crystal	symmetry	case	expt.	theory	remark	me* [m0]
bismuth(III) telluride	R-3m	under biaxial strain of -1.5% in the (0001) plane	unstrained Bi2Te3 (tetradymite, R-3m): electron mass = 0.58 m_e (density-of-states)	PBEsol	doubtful: the gap is so narrow that the bands may be inverted	0.08
titania	Pnma	under biaxial strain of -1.5% in the (001) plane	unstrained TiO2 (anatase, I41/amd): electron mass = 1 m_e (approximate)	LDA	-	1.83
orthorhombic bismuth trisulfide	-	-	electron mass = 0.76 m_e (polycrystal, 3.4e+19 carriers per cm³, 295 K)	RPBE	-	0.34
lithium hexafluorostannate	P-31m	+1% [11-20] uniaxial strain	-	PW91	-	0.82